Simulation summary

| formula | space group | case | theory | remark | result | lab value |
|---|---|---|---|---|---|---|
| LaPd2Sb2 | P4/nmm | +1.12% shear strain between [110] and [001] | PBE | doubtful: the cells may differ in a second way, such as a distortion that only some of them made, so their differences needn't come from the stated change | ⟨dNN⟩ 2.802 Å; shortest center-to-vertex distance in the Pd coordination polyhedron 2.616 Å; longest Pd–neighbour distance in the first coordination sphere 2.715 Å | - |
| magnesium tin zinc oxide (MgSnZn2O4) | P-42m | at 4 GPa | WC | - | calculated direct band gap 0.891 eV | - |
| InBNP | P3m1 | at 5 GPa | HSE06 | - | calculated direct band gap 0.730 eV | - |
| Mn-Fe-Co-Ni compound MnFe2CoNi8 | Pmmm | - | PBE | - | mean density of states in a window of roughly ±0.4 eV centred on EF 0.797 states/eV per atom; near-EF spin polarization -25.01 %; maximum spin magnetic moment on a single atom 3.087 μB | - |
| ZrPtSe3Te | - | 2D slab | PBEsol | - | ⟨dNN⟩ 2.569 Å; out-of-plane distance between the outermost atoms 3.501 Å; lattice constant a 3.726 Å; lattice parameter b 6.179 Å; average nearest-neighbor distance at the 6-coordinate Pt site 2.579 Å | - |
| Mg2ZnO3 | P-3m1 | -3% uniaxial strain along [0001], other dimensions held | SevenNet-0 (machine-learned potential) | - | strain energy per atom 7.795 meV/atom; σ_uniaxial (tensile > 0) -8.604 GPa | - |
| thallium indium phosphide (TlInP2) | R3m | +1% biaxial strain in the (11-20) plane | MACE-MPA-0+D3(BJ) (machine-learned potential) | - | mean atomic volume 26.7 Å³ per atom | - |
| L10 CoPt | - | spins alternating (100) planes | rSCAN | - | net magnetic moment μ 0.00 Bohr magnetons per atom | CoPt (P4/mmm): net moment = 1.2 μB/atom |
| cobalt zinc oxide (CoZn2O3) | Cm | - | PBEsol | - | calculated energy gap 0.00 eV | - |
| La3SiI5 | P-1 | - | PBEsol | - | mass per unit volume 5.031 g/cm3; ⟨dNN⟩ 2.984 Å; lattice constant a 8.336 Å; lattice parameter b 9.777 Å; cell parameter along the c axis 9.858 Å; avg. 1NN shell distance (Si site) 2.186 Å | - |
| strontium hafnium tin oxide (Sr3Hf2SnO9) | P4/mmm | +3.6% shear strain between [110] and [001] | PBE | - | calculated direct band gap 3.100 eV | - |
| Mn-Zn compound MnZn3 | Cmmm | - | PBEsol | not the ground state | net magnetic moment μ 0.66 Bohr magnetons per atom | - |
| TiF2Cl2 | Cmmm | -1% biaxial strain in the (010) plane | CHGNet 0.3.0+D3(BJ) (machine-learned potential) | - | mean atomic volume 22.6 Å³ per atom | - |
| Ta-Mo-Co compound TaMoCo2 | Cmmm | - | PBEsol | - | longest Ta–neighbour distance in the first coordination sphere 2.693 Å | - |
| indium sodium oxide (InNaO) | P4/mmm | +1.5% biaxial strain in the (110) plane | PBEsol | - | mean atomic volume 16.9 Å³ per atom | - |
| Na-Mn-Bi compound NaMnBi | P4/nmm | -0.75% biaxial strain in the (110) plane | r²SCAN | doubtful: the result may have an error that comes from the set-up or the analysis | average electron effective mass 0.99 m_e | - |
| sodium niobium sulfide (NaNbS2) | P63/mmc | -3.6% biaxial strain in the (10-10) plane | r²SCAN | - | mean atomic volume 17.0 Å³ per atom | unstrained NaNbS2 (P63/mmc): volume = 17.81 Å³/atom (diffraction) |
| SnSe (stannous selenide) | F-43m | - | LDA | - | ΔHf -0.07 eV atom⁻¹ | SnSe (Pnma): formation enthalpy = -88.7 kJ/mol, or -0.46 eV/atom (298.15 K) |
| Pt-Cu compound Pt2Cu | I4/mmm | on the lattice of Co2Cu | WC | - | mean density of states in a window of roughly ±0.2 eV centred on EF 0.921 states/eV per atom; Fermi velocity averaged over the Fermi surface 4.530 10⁵ m/s | - |
| ordered CdSe0.4Te0.6 | R3m | - | PBE | - | mean atomic volume 33.6 Å³ per atom | - |
| ZrVS2Se2 | Pm | +1% uniaxial strain along [001] | LDA | - | calculated energy gap 0.00 eV | - |
| Li-Au-Ag-Al compound Li4Au2AgAl | R-3m | - | PBEsol | - | mean atomic volume 14.3 Å³ per atom | - |
| ZrV5CN5 | P3m1 | +2% biaxial strain in the (0001) plane, other dimensions held | AM05 | - | mean density of states in a window of roughly ±0.4 eV centred on EF 0.502 states/eV per atom | - |
| SnCSi6 | P-42m | +1.5% uniaxial strain along [001] | LDA | - | mean atomic volume 18.5 Å³ per atom | - |